compound	space group	case	functional	remark	result	expt.
ZrBeSi	P63/mmc, No. 194	spin-orbit: if heavy	phonons alone in r²SCAN, at 300 K	-	ρph(300 K) from r2SCAN with any SOC correction 14.51 micro-ohm cm; electron λ_mfp (300 K, r2SCAN, any SOC correction applied) 31.4 nm	-
AgZn2InSe4	I-42m, No. 121	carriers: electrons	full matrix elements in PBEsol, on HSE06's bands	-	electron mobility calculated with full electron–phonon matrix elements 1300 cm² V⁻¹ s⁻¹	-
Sc15Os5C19	P-1, No. 2	-	r²SCAN+rVV10	-	maximum Drude plasma frequency 3.13 eV; ωp,max/ωp,mid 3.2	-
B2 RuAl	Pm-3m, No. 221	-	DFT-r2SCAN	-	Ep,mid/Ep,max of the three principal plasma energies 1; solar absorptance αs (flat surface) 30 %; T_vis (daylight, 10 nm thick film) 67 %; plasmonic quality factor −ε1/ε2 at 633 nm 1.70; 633 nm reflectivity 67 %; polarised reflectance contrast ΔR at 633 nm 0 points	-
Ge2Se	Cmmm, No. 65	temperature: 300	Boltzmann equation in r²SCAN	without scattering by electrons	BTE-calculated mean phonon thermal conductivity κph at 300 K using the r²SCAN functional 7.83 W m-1 K-1; smallest principal value of the lattice thermal conductivity tensor at 300 K calculated with the r²SCAN functional 4.23 W m-1 K-1; ratio of the largest to the smallest principal lattice thermal conductivity at 300 K calculated with r2SCAN 3.2	-
ZnGa2SnN4	Pc, No. 7	-	DFT-r2SCAN	-	density ρ 6.37 g/cm3; signed distance to the hull of all other phases (positive above) 5 meV/atom; cohesive energy (E_coh) 4.06 eV atom⁻¹	-
YCdSbTe	P3m1	-	DFT-HSE06	-	calculated band gap 1.11 eV	-
Ag2Au	Immm	-	DFT-r2SCAN	-	net magnetic moment μ 0.00 μB/atom	-
TlPb6BiNiSi6O21	P-1, No. 2	-	DFT-r2SCAN	-	shear modulus μ 30 GPa; Young modulus 73 GPa	-
BaGe3	P63/mmc, No. 194	(11-22) slab	DFT-r2SCAN	-	surface energy σ 0.41 J m-2	-
As2Te2Se	P21/c	temperature: 600, bands: hse06, carriers: electrons, doping: 19	r²SCAN's bands fitted to HSE06's (with spin-orbit coupling)	-	band gap used in the calculation (HSE06 with spin-orbit coupling) 0.96 eV	-
ZnMoO4	I-4, No. 82	-	DFT-r2SCAN	-	mean atomic volume 25.0 Å³/atom	ZnMoO4 (P-1): volume 14.27 Å³/atom (diffraction)
CsBr2Cl5	P-1, No. 2	(100) slab	r²SCAN+rVV10	-	surface energy σ 0.19 J m-2	-
Ta5GaSn2	I4/mcm, No. 140	(321) slab	DFT-r2SCAN	-	surface energy σ 1.98 J m-2	-
LiAlTiO4	P4322, No. 95	-	r²SCANh, of the electrons alone, at long wavelengths	-	birefringence magnitude 0.028; refractive index n 1.926	-
ScMoC2	P63/mmc	-	DFT-r2SCAN	-	shear modulus μ 95 GPa; Young modulus 252 GPa	-
Li3Zn	Pm-3m, No. 221	-	DFT-r2SCAN	-	shear modulus μ 10.1 GPa; Young modulus 26.5 GPa	-
GeNb9O9Br20F	Cm	-	DFT-r2SCAN	-	shear modulus μ 12 GPa; Young modulus 29 GPa	-
K3Na3Bi2	P-4m2, No. 115	-	r²SCAN+rVV10	-	calculated band gap 0.61 eV	-
K2LiAgTeSe	P4/nmm, No. 129	-	DFT-r2SCAN	-	formation energy per atom -1.07 eV atom⁻¹	-
MgWO4	P-1, No. 2	-	DFT-r2SCAN	-	shear modulus μ 17 GPa; Young modulus 38 GPa	-
Cd2SeS	R3m, No. 160	temperature: 300	DFT-HSE06	-	κph at 300 K along the most thermally conductive direction, from the BTE at the HSE06 level 10.59 W m-1 K-1; average isotopically pure lattice thermal conductivity at 300 K (BTE, HSE06) 10.82 W m-1 K-1; HSE06-BTE ratio of four-phonon to total scattering for heat-conducting modes at T = 300 K 33.3 %; Λ50 at 300 K (phonon BTE, HSE06) 282.3 nm; lattice thermal conductivity κa at 300 K (Boltzmann transport, HSE06 hybrid functional) 10.51 W m-1 K-1; HSE06 phonon thermal conductivity in the b direction at 300 K from Boltzmann transport theory 10.51 W m-1 K-1	-
AgIr3O8	Cmmm, No. 65	(201) slab	DFT-r2SCAN	-	surface energy σ 1.25 J m-2	-
Hf2ZrGeO8	I-42m, No. 121	-	HSEsol	-	calculated band gap 6.06 eV	-